Simulation summary

tetragonal Ca2LaAgF8 in I4/mmm / PBE0 / volume: 14.9 Å^3/atom
3R-MoSe2 in R3m / rev-vdW-DF2 / volume: 20.5 Å^3/atom
orthorhombic Mn3ClF5 in Cmmm / r²SCAN+U / volume: 14.4 Å^3/atom
sulvanite Cu3NbTe4 in P-43m / r²SCAN+rVV10 / volume: 26.5 Å^3/atom
Hf2Pb in I4/mmm, no spin / r²SCAN+rVV10 / volume: 22.7 Å^3/atom
triclinic Pb7Ni8SiI8O48 in P1 / HSE06 / volume: 13.8 Å^3/atom
tetragonal Co2Al3 in I4/mmm / r²SCAN+rVV10 / volume: 12.1 Å^3/atom
orthorhombic MgHf2N3 in Immm / r2SCAN / volume: 11.2 Å^3/atom
trigonal Mg3HfCu8 in P3m1 / revTPSS / volume: 13.9 Å^3/atom
Mg31Ru32BiP32 in Cm / PBEsol / volume: 14.6 Å^3/atom
monoclinic Y4Ge5Si2 in P2/m / r2SCAN / volume: 20.9 Å^3/atom
K2Na5 in C2/c / r2SCAN / volume: 47.5 Å^3/atom
SrCa3Ti4O12 in Pm / HSE06 / volume: 11.3 Å^3/atom
orthorhombic Rb2Zn3S4 in Ibam / r²SCAN+rVV10 / volume: 23.4 Å^3/atom
monoclinic Cu3Ag7 in C2/m, no spin / r2SCAN / volume: 15.6 Å^3/atom
thiogallate-type Hg2SnSe4 / HSE06 / volume: 29.2 Å^3/atom; vs observed: volume 27.55 Å³/atom (diffraction)
monoclinic CoGa7Al24N32 in Cm / r2SCAN / volume: 10.7 Å^3/atom
monoclinic Hf4CN2 in C2/c / r2SCAN / volume: 13.6 Å^3/atom
tetragonal TlAg16Mg7O32 in I-4 / r2SCAN / volume: 11.6 Å^3/atom
Ag2In2SeS3 in C2 / r²SCAN+rVV10 / volume: 25.0 Å^3/atom
Mo12N8F in Cm, no spin / r2SCAN / volume: 11.1 Å^3/atom
triclinic La8LuSc7O24 in P-1 / HSE06 / volume: 13.4 Å^3/atom
rhombohedral Y6MoO12 in R-3 / r2SCAN / volume: 13.5 Å^3/atom
orthorhombic Pd4GeSb in Pnma / r²SCAN+rVV10 / volume: 16.1 Å^3/atom